Cd₃HgS₃Te in Pmm2, #25 by r2SCAN+SOC -> cell volume per atom 27.6 A^3/atom
Ag2PbO2 in C2/c, -1.2% biaxial strain in the (010) plane by LDA -> calculated band-gap energy 1.17 eV
cesium sodium calcium fluoride Cs₂NaCaF₆ in Fm3̄m, #225, at 6 GPa by PBEsol -> calculated band-gap energy 0.00 eV
Bi2O2Se in I4/mmm by PBE0 -> cell volume per atom 18.4 A^3/atom; vs experiment: volume = 18.49 Å³/atom (diffraction)
trisodium arsenide (Na₃As) in Pm3̄m, #221 by LDA (remark: doubtful: the gap is so narrow that the bands may be inverted) -> m_h* (harmonic average over directions) 1.199 m0
Hf2MoPt in Fm-3m by rMS-RPBEl -> cell volume per atom 17.6 A^3/atom
Ca₅SeS₃Te in Cm, #8, on the lattice of Sr5SeS3Te by HSE06 -> calculated E_g (direct) 3.534 eV
InAl3B2As6 in P3m1 by r²SCAN -> cell volume per atom 20.6 A^3/atom
LaRhAsF in P4/nmm, #129 by PBEsol (remark: without LO-TO splitting) -> ω_max(Γ) 266 1/cm
barium tin lead oxide BaSnPbO₃ in Cc, #9 by LAK (remark: doubtful: it includes the strain energy of another functional's geometry) -> ΔE_f -2.01 eV/atom
Ca5Se4Te in I4/m by HSE06 -> calculated E_g (direct) 3.340 eV
GeSi₅ in Imm2, #44, -2.25% uniaxial strain along [010], other dimensions held by GFN1-xTB (tight binding) -> calculated E_g (direct) 0.711 eV
HgMg3Se4 in Amm2 by LDA (remark: doubtful) -> ε_s 9.7
Ru-Ir-Ni-Al compound Ru₂IrNi₂Al₅ in P4mm, #99, -3% uniaxial strain along [100] by r²SCAN -> DOS within ~0.2 eV of E_F 0.401 states/eV per atom, energy relative to the unstrained structure 8.980 meV per atom, uniaxial stress (tension positive) -7.736 GPa
Lu-Zr-Zn-Cd compound LuZrZnCd in I4/mmm, #139 by PBEsol -> second-order elastic constant C33 96.78 GPa, second-order elastic constant C44 59.39 GPa, ν (Hill average) 0.365, v_L (polycrystal) 3.728 km/s, transverse elastic wave velocity in the polycrystal 1.721 km/s, Debye temperature from elastic constants 210.6 K
Nb-Pt compound NbPt in Pmma, #51 by r2SCAN+SOC -> cell volume per atom 16.2 A^3/atom
potassium silver arsenide K₃Ag₃As₂ in R3̄m, #166 by r2SCAN+D4 -> highest phonon frequency at q = 0 for the cell used in the calculation 240.3 1/cm
PtRh2 in Cmcm by PBEsol -> DOS within ~0.2 eV of E_F 1.838 states/eV per atom, isotropic shear modulus μ (Hill approximation) 100.6 GPa, aggregate Young's modulus Y (VRH) 270.6 GPa, intraband plasma frequency ω_p (isotropic average) 7.192 eV, ⟨ρλ⟩ (orientational average) 4.092 10⁻¹⁶ Ω m², ν (Hill average) 0.345
Ta-Nb-Ru compound TaNbRu in Fmm2, #42 by HISS -> calculated band-gap energy 0.00 eV
Cu₃NbSeTe₃ in R3m, #160 by PET-OMAD-S (machine-learned potential) -> second-order elastic constant C44 19.60 GPa, ν (Hill average) 0.260, v_L (polycrystal) 3.130 km/s, transverse elastic wave velocity in the polycrystal 1.782 km/s, Debye temperature from elastic constants 203.1 K
Rh-Ga compound Rh₃Ga in Pm3̄m, #221 by PBEsol -> bulk modulus B 246 GPa
Mg₄NbSO₄ in I4/m, #87 by HSE06 -> DOS within ~0.4 eV of E_F 0.287 states/eV per atom, E_mix (ref. Mg₄NbO₅ and Mg₄NbS₅, both I4/m) 131.7 meV per atom
CsKMnF₂Cl₄ in I4̄m2, #119 by r²SCAN -> net magnetic moment μ 0.33 Bohr magnetons per atom
LuAgSSe in R3̄m, #166 by MACE-MPA-0 (machine-learned potential) -> bulk modulus B 62 GPa